First-principles data

1. Au1 Cu2 Pd1 (#59): r²SCAN colour CIELAB (L*) 83, colour CIELAB (a*) 0.00, colour CIELAB (b*) 6, colour CIELAB (C*) 6
2. P2 Se1 Sr4 (#227): r²SCAN+rVV10 mean electron mass 0.43 m_e
3. ThRu2Ge2 (I4/mmm): r²SCAN electrons per atom (filled shells, Th 6d) 2.6, band centre from the Fermi level (filled shells, Th 6d) -2.83 eV, electrons per atom (filled shells, Th 5f) 0.5, band centre from the Fermi level (filled shells, Th 5f) -1.93 eV, electrons per atom (filled shells, Ru 4d) 7.4, band centre from the Fermi level (filled shells, Ru 4d) -2.43 eV
4. Ba2 Br1 O3 Tl1 (#129): r²SCAN shifted to the HSE06 gap refractive index at long wavelengths 2.10, electronic permittivity 4.41, refractive index at 589 nm 2.28, birefringence at long wavelengths 0.044, birefringence at 589 nm 0.020, onset of direct absorption at 1 per μm 2.25 eV
5. Ag2 Bi1 I6 Tl1 (#146): r²SCAN+rVV10 nearest neighbours (Ag–I) 3.01 Å, nearest neighbours (Bi–I) 3.05 Å, nearest neighbours (Tl–I) 3.37 Å
6. Fe2 N1 P2 Sr2 (#12): r²SCAN volume 18.4 Å³/atom
7. Mg3 N2 (#167): r²SCAN shifted to the HSE06 gap refractive index at long wavelengths 2.24, electronic permittivity 5.02, refractive index at 589 nm 2.40, birefringence at long wavelengths 0.144, birefringence at 589 nm 0.248, onset of direct absorption at 1 per μm 2.37 eV; vs measured: Mg3 N2 (Ia-3): refractive index 2.3 (film, at 886 nm, spectroscopic ellipsometry)
8. Cl6 Mg1 Rb1 Ru1 (#149): r²SCAN+rVV10 distance to the next valence band of its spin 0.00 eV
9. Al3 Ir1 Mg2 (#194): r²SCAN plasma frequency 4.55 eV, rms Fermi velocity 5.69 ×10⁵ m/s, resistivity times mean free path 14.8 ×10⁻¹⁶ Ω m², lowest plasma frequency 4.11 eV, highest plasma frequency 5.33 eV, resistivity times mean free path along best axis 11.2 ×10⁻¹⁶ Ω m²
10. Mg1 O1 Sc3 (#63): r²SCAN interband ε2 (3 eV) 6.7, interband ε2 (5 eV) 5.1
11. CrNiSb2 (P-3m1): r²SCAN nearest neighbours (Ni–Sb) 2.61 Å, nearest neighbours (Cr–Ni) 2.74 Å
12. La3Pd4Ag2 (C2/m): r²SCAN mean Bader charge (La) 1.54 e, mean Bader charge (Pd) -0.94 e, mean Bader charge (Ag) -0.43 e
13. Al4 Au1 Ru1 Y2 (#38): r²SCAN shear modulus 49.9 GPa, Young's modulus 127 GPa, Poisson ratio 0.28, density 6.27 g/cm³, hydrostatic bulk modulus 91.8 GPa, universal anisotropy index 0.67
14. Ge4 La12 S28 Sn1 (#1): r²SCAN elastic constant (C11) 97.9 GPa, elastic constant (C12) 46.2 GPa, elastic constant (C13) 40.6 GPa, elastic constant (C22) 93.9 GPa, elastic constant (C23) 46.5 GPa, elastic constant (C33) 97.4 GPa
15. Au1 S5 Sc7 (#63): r²SCAN electrons per atom (filled shells, Au 5d) 9.5, band centre from the Fermi level (filled shells, Au 5d) -5.14 eV, electrons per atom (filled shells, Sc 3d) 2.0, band centre from the Fermi level (filled shells, Sc 3d) -2.98 eV, electrons per atom (filled shells, S 3p) 4.8, band centre from the Fermi level (filled shells, S 3p) -5.61 eV
16. Ba1 Ca1 Nb4 O12 (#123): r²SCAN hole mass (in the ab plane) 2.1 m_e, hole mass (along c) 2.3 m_e